Computed values

1. CdZn$_3$S$_2$Te$_2$ (#35), P2-ordered: PBE+D3(BJ) volume 25.3 Å3/atom
2. Zr2CoAuSn2 (R3m): MACE-MPA-0 (machine-learned potential) volume 21.1 Å3/atom
3. calcium hafnium arsenide CaHfAs$_2$ (#166): rev-vdW-DF2 volume 22.8 Å3/atom
4. ZrSnGeSi$_3$N$_8$ (#160), under uniaxial strain of +2.4% in the [0001] direction: PET-OMAD-S (machine-learned potential) volume 10.4 Å3/atom
5. zirconium aluminum carbide Zr$_3$Al$_3$C$_5$ (#194), under uniaxial strain of +3% in the [0001] direction: GGA-PBEsol volume 12.3 Å3/atom
6. zirconium aluminum carbide Zr$_5$Al$_2$C$_3$ (#166), under uniaxial strain of -3% in the [11$\bar{2}$0] direction: GGA-PBEsol volume 15.9 Å3/atom
7. MgZnTe2 (P3m1), +1.5% biaxial strain in the (11-20) plane: revPBE volume 33.4 Å3/atom
8. ferroelectric NaNO$_2$, under uniaxial strain of -0.8% in the [001] direction: MACE-MPA-0+D3(BJ) (machine-learned potential) volume 13.3 Å3/atom; vs experiment: unstrained NaNO2 (Imm2): volume 13.92 Å³/atom (diffraction)
9. cobalt chromium oxide CoCrO$_4$ (#62): PET-OMat-S (machine-learned potential) volume 13.2 Å3/atom; vs experiment: CoCrO4 (Cmcm): volume 11.92 Å³/atom (diffraction)
10. Sn2Te3S (Cm), -1.5% biaxial strain in the (010) plane: rev-vdW-DF2 volume 29.0 Å3/atom
11. β-Mg$_3$As$_2$ (#164): SevenNet-l3i5 (machine-learned potential) volume 21.6 Å3/atom; vs experiment: Mg3As2 (Pn-3m): volume 22.70 Å³/atom (diffraction)
12. palladium germanide PdGe (#198): SevenNet-0 (machine-learned potential) volume 16.3 Å3/atom; vs experiment: PdGe (Pnma): volume 15.75 Å³/atom (diffraction)
13. NbSi$_4$C$_5$ (#119), under uniaxial strain of +1% in the [001] direction: GGA-PBE volume 11.3 Å3/atom
14. MnFePtNi (P4mm): GGA-PBEsol volume 12.6 Å3/atom
15. ScInO3 (R3c): GGA-PBE volume 12.6 Å3/atom
16. cobalt zirconium silicide Co$_2$ZrSi$_2$ (#139), under biaxial strain of -3% in the (110) plane: r²SCAN volume 12.7 Å3/atom